First-principles data

Calculations on TiTaNb2 (space group Pmmm) with HSE (remark: without LO-TO splitting) yield a maximum zone-center phonon frequency (no LO-TO splitting) of 226 cm⁻¹.

Calculations on indium gallium aluminum antimonide (In3GaAlSb5) (space group R3m, rhombohedral) (shear strain of +4.5% between the [0001] and [1-100] directions) with r²SCAN (remark: without LO-TO splitting) yield a maximum zone-center phonon frequency (no LO-TO splitting) of 313 cm⁻¹.

Calculations on LiNbOsSi (space group F-43m) with DFT-LDA (remark: without LO-TO splitting) yield a maximum zone-center phonon frequency (no LO-TO splitting) of 457 cm⁻¹.

With GFN1-xTB (tight binding), we obtain for Mo3SSe5 (space group P3m1, trigonal) (remark: doubtful: it relaxed to a cell whose proportions differ from the given one's by over 8%; without LO-TO splitting) a maximum zone-center phonon frequency (no LO-TO splitting) of 302 cm⁻¹.

With MACE-MPA-0 (machine-learned potential), we obtain for ZnSbP (space group I212121) (remark: without LO-TO splitting) a maximum zone-center phonon frequency (no LO-TO splitting) of 274 cm⁻¹.

Calculations on Zr3HfCN3 (space group Amm2, orthorhombic) with GGA-PBEsol (remark: without LO-TO splitting) yield a maximum zone-center phonon frequency (no LO-TO splitting) of 619 cm⁻¹.

With r2SCAN+D3(BJ), we obtain for Hg2Te2Se3S (space group Cm) (+1.5% biaxial strain in the (001) plane) (remark: without LO-TO splitting) a maximum zone-center phonon frequency (no LO-TO splitting) of 306 cm⁻¹.

With GGA-PBEsol, we obtain for NaSrAt3 (space group P63/mmc) (at 3 GPa) (remark: without LO-TO splitting) a maximum zone-center phonon frequency (no LO-TO splitting) of 195 cm⁻¹.

Calculations on LaAgMo2O8 (silver lanthanum double molybdate) (space group I-4, tetragonal) (at 5 gigapascals) with GGA-PBEsol (remark: without LO-TO splitting) yield a maximum zone-center phonon frequency (no LO-TO splitting) of 879 cm⁻¹.

With GAM, we obtain for PbTe (lead(II) telluride) (space group P63/mmc, hexagonal) (+0.8% uniaxial deformation along [11-20]) (remark: without LO-TO splitting) a maximum zone-center phonon frequency (no LO-TO splitting) of 94 cm⁻¹. In experiments on unstrained PbTe (rocksalt, Fm-3m), the highest zone-centre phonon is 25.81 cm⁻¹ (single crystal, 100 K, inelastic neutron scattering).

Calculations on sodium bismuth indium sulfide (Na2BiInS4) (space group P2/m, monoclinic) (using the Na2BiInSe4 cell parameters) with r²SCAN (remark: without LO-TO splitting) yield a maximum zone-center phonon frequency (no LO-TO splitting) of 249 cm⁻¹.

Calculations on magnesium vanadium iodide (MgV2I6) (space group C2/m, monoclinic) with rVV10 (remark: without LO-TO splitting) yield a maximum zone-center phonon frequency (no LO-TO splitting) of 228 cm⁻¹.

With r2SCAN+D4, we obtain for CaHOF (space group R3m, rhombohedral) (+1.6% equibiaxial strain in (0001), other strain components zero) (remark: without LO-TO splitting) a maximum zone-center phonon frequency (no LO-TO splitting) of 3665 cm⁻¹.

With r2SCAN+rVV10, we obtain for SnPtS2Se2 (space group C2/m, monoclinic) (remark: without LO-TO splitting) a maximum zone-center phonon frequency (no LO-TO splitting) of 326 cm⁻¹.

Calculations on rubidium magnesium rhodium hydride (RbMgRhH6) (space group F-43m, cubic) with r²SCAN (remark: without LO-TO splitting) yield a maximum zone-center phonon frequency (no LO-TO splitting) of 1920 cm⁻¹.

Calculations on InGe2Sb (space group I-42d, tetragonal) with SevenNet-l3i5 (machine-learned potential) (remark: without LO-TO splitting) yield a maximum zone-center phonon frequency (no LO-TO splitting) of 211 cm⁻¹.